Simulation summary

KZnAs (F-43m) / SevenNet-l3i5 (machine-learned potential) / mean atomic volume: 28 Å^3/atom; vs experiment: KZnAs (P63/mmc): volume = 26.43 Å³/atom (diffraction)
tetragonal PtNiGe (I4̄m2), (001) plane strained biaxially by -2.25% / SevenNet-l3i5 (machine-learned potential) / mean atomic volume: 15 Å^3/atom
hexagonal HgO, (0001) plane strained biaxially by -1.5% / MACE-MPA-0+D3(BJ) (machine-learned potential) / mean atomic volume: 17 Å^3/atom; vs experiment: unstrained HgO (Imm2): volume = 16.13 Å³/atom (diffraction)
trigonal Sn₇Ge₂Si₇ (P3m1), at 1 GPa / DFT-PBEsol / mean atomic volume: 26 Å^3/atom
orthorhombic Mg₃SeTe₂ (Imm2), (010) plane strained biaxially by +1.5% / DFT (LDA) / mean atomic volume: 30 Å^3/atom
CdHgZn2S4 (P3m1), -1.2% biaxial strain in the (0001) plane / Stillinger-Weber (force field) / mean atomic volume: 22 Å^3/atom
1T-HfS₂ (P3̄m1), (0001) plane strained biaxially by -1% / PBE+D3(BJ) / mean atomic volume: 21 Å^3/atom
tetragonal ZrTiN₂ (P4/mmm) / DFT (LDA) / mean atomic volume: 10 Å^3/atom
orthorhombic NiCu₂Al₃ (Fmm2) / DFT-PBE / mean atomic volume: 15 Å^3/atom
orthorhombic VOTe (Cmmm) / DFT-PBEsol / mean atomic volume: 16 Å^3/atom
orthorhombic Ba₂ScFeO₅ (Imma) / PBE+U / mean atomic volume: 16 Å^3/atom
CrN (P-6m2) / PET-OMAD-S (machine-learned potential) / mean atomic volume: 8 Å^3/atom; vs experiment: CrN (Fm-3m): volume = 8.92 Å³/atom (diffraction)
L12 MnPt₃, at 3 GPa / SevenNet-l3i5 (machine-learned potential) / mean atomic volume: 15 Å^3/atom; vs experiment: MnPt3 (Pm-3m) at ambient pressure: volume = 14.80 Å³/atom (diffraction)
orthorhombic InNa₃O₂ (Pmmm) / DFT (LDA) / mean atomic volume: 16 Å^3/atom
trigonal Ge₂SiC (P3m1) / DFT (LDA) / mean atomic volume: 17 Å^3/atom
alpha-WO₃ (P4/nmm) / r2SCAN+rVV10 / mean atomic volume: 14 Å^3/atom; vs experiment: volume = 13.83 Å³/atom (diffraction)